With vdW-DF-cx, we obtain for rock-salt HfN in Fm-3m an atomic volume of 11.5 Å³/atom. Experimentally, it has a volume of 11.53 Å³/atom (diffraction).
Calculations on NbTa3Si2 in Fmm2 (using the HfTa3Si2 cell parameters) with PBEsol yield a λ of 0.406 and a conduction-electron mean free path at 300 K of 4.376 nm.
Calculations on Ba2SrIn in P4mm with r²SCAN yield an intrinsic resistivity at 300 K of 102.2 uOhm cm.
Calculations on YPd in Cmcm (+2.4% uniaxial strain along [010], other dimensions held) with r²SCAN (remark: without LO-TO splitting) yield an ω_max(Γ) of 156 cm^-1.
With SG4, we obtain for PbS2 in Pnnm an atomic volume of 27.3 Å³/atom.
Calculations on Tl2SCl4IBr in I4mm with r2SCAN+SOC yield an atomic volume of 28.9 Å³/atom.
With PBEsol, we obtain for orthorhombic AgCNS (-1% (001) biaxial strain) a computed smallest valence-to-conduction band gap at the same k-point of 2.161 eV.
Calculations on Nb4SiGe3Se4 in I-42m with optPBE-vdW yield a mean density of states in a window of roughly ±0.4 eV centred on E_F of 0.476 states/eV per atom.
With mBEEF, we obtain for ScBiSe2Cl2 in Cm (remark: doubtful: it includes the strain energy of another functional's geometry) a formation energy from the elements of -1.40 eV/atom.
With r2SCAN+SOC, we obtain for BaLaTeS in C2/m a mean density of states in a window of roughly ±0.4 eV centred on E_F of 0.481 states/eV per atom and a ΔE_mix vs. R-3m BaLaTe2 and R-3m BaLaS2 of 56.59 meV per atom.
With r2SCAN+D3(BJ)-ATM, we obtain for LuCdPO in R-3m a conduction-band effective mass of 0.30 m_0.
Calculations on CsIn2NbTe4 in I-42m with LAK yield a direction-averaged hole mass m_h (harmonic mean) of 0.445 m_0.
Calculations on SrSc2O4 in Ama2 (-0.5% biaxial strain in the (010) plane) with rigid-ion Morse (force field) yield an atomic volume of 18.2 Å³/atom.
Calculations on SbNbO4 in P21/c with N12 (remark: doubtful: it includes the strain energy of another functional's geometry) yield a formation energy from the elements of -2.12 eV/atom.
With PBEsol, we obtain for InMnO3 in P63/mmc (3 GPa) a lowest zone-centre optic mode frequency (negative when imaginary) of 84.17 cm^-1.
With PBEsol, we obtain for In4SiGe3P4 in Cm a polycrystalline shear wave velocity of 2.800 km/s and a Θ_D (elastic) of 320.0 K.
With HSE06, we obtain for Hf3Zn2Ga in P4/mmm a mean density of states in a window of roughly ±0.2 eV centred on E_F of 0.459 states/eV per atom.
Calculations on GaAl2P2As in P3m1 with GFN1-xTB (tight binding) yield an atomic volume of 21.9 Å³/atom.
Calculations on Ca3Se2Te in P-3m1 with PBEsol yield an atomic volume of 27.1 Å³/atom.
Calculations on Sn2Se3S in Fmm2 with r²SCAN yield a formation energy from the elements of -0.19 eV/atom.
Calculations on CsRbK2S2 in P4mm with r²SCAN yield a direction-averaged hole mass m_h (harmonic mean) of 1.831 m_0.
Calculations on Cr2Rh in Fd-3m with r²SCAN yield a Voigt-Reuss-Hill Poisson ratio ν_VRH of 0.304, a longitudinal acoustic velocity (polycrystalline average) of 6.835 km/s, a polycrystalline shear wave velocity of 3.624 km/s and a Θ_D (elastic) of 525.7 K.
With HISS, we obtain for Fe2CoPtNi2 in P4mm ((110) plane strained biaxially by -2.4%, remaining dimensions unchanged) (remark: doubtful: it relaxed to a cell whose proportions differ from the given one's by over 8%) a mean density of states in a window of roughly ±0.2 eV centred on E_F of 0.298 states/eV per atom, a spin polarisation in the vicinity of the Fermi level of -33.48 %, a largest local magnetic moment (spin contribution) of 3.464 μ_B, a strain-induced change in total energy of -6.180 meV per atom and a mean in-plane normal stress in the tension-positive convention of -7.005 GPa.
With SG4, we obtain for CaAu2 in Imma an atomic volume of 21.7 Å³/atom. When it is measured, the volume is 21.88 Å³/atom (diffraction).